Simulation summary

formula; space group; theory; static dielectric constant ε0; measured
strontium actinium aluminum oxide SrAcAlO4; I4mm, tetragonal; DFT (r2SCAN); 18.1; -
rubidium thorium fluoride Rb2ThF6; P-62m, hexagonal; r2SCAN+rVV10; 7.3; -
KCuS; Pnma; DFT (r2SCAN); 5.9; -
LiMgVO4; Cmcm; DFT (r2SCAN); 8.9; static permittivity 9.1 (microwave dielectric measurement)
NaBe2F5; C2; r2SCAN+rVV10; 4.4; -
Li2ZrTeO6; R3, rhombohedral; DFT (r2SCAN); 19.7; -
rubidium hafnium fluoride RbHfF5; Cmce, orthorhombic; DFT (r2SCAN); 8.2; -
Ta2O4(TeO3); C2, monoclinic; r2SCAN+D4; 27.4; -
CsGe2SiP3; Pmc21, orthorhombic; r2SCAN+rVV10; 9.0; -
B1 SrO; -; DFT (r2SCAN); 17.0; static permittivity 13.3 (273 K, dielectric measurement at 2 MHz)
Ca2SbO3(OH)3; Pmn21, orthorhombic; DFT (r2SCAN); 8.8; -
TlDyP2Se6; P21, monoclinic; r2SCAN+rVV10; 12.5; -
K2NbSbO6; Fm-3m, cubic; DFT (PBEsol); 23.9; -
CsAgBr2; Cmcm; DFT (r2SCAN); 9.0; -
strontium yttrium vanadium oxide Sr2YVO6; P21/c, monoclinic; DFT (r2SCAN); 73.2; -
lithium yttrium silver sulfide LiY2AgS4; C2/m, monoclinic; DFT (r2SCAN); 24.7; -
NaAlSi3O8; P-4, tetragonal; DFT (r2SCAN); 4.6; NaAlSi3O8 (albite, P-1): static permittivity 5.5 (ceramic, microwave frequency)
Cs2TeO3; P321, trigonal; r2SCAN+rVV10; 7.5; -
ScOF; Imma, orthorhombic; hybrid DFT (HSE06); 9.1; -
calcium gallium arsenide Ca5Ga2As6; Pbam, orthorhombic; DFT (r2SCAN); 17.9; -
LaBO3; R3m; DFT (r2SCAN); 16.2; LaBO3 (Pnma): static permittivity 12.5 (ceramic, at microwave frequency)
NaTe2O6; C2/m, monoclinic; DFT (PBEsol); 19.4; -
Cs2Bi2GeTe5; R3m, rhombohedral; r2SCAN+rVV10; 81.5; -
Lu2(CN2)3; R32, rhombohedral; DFT (r2SCAN); 8.5; -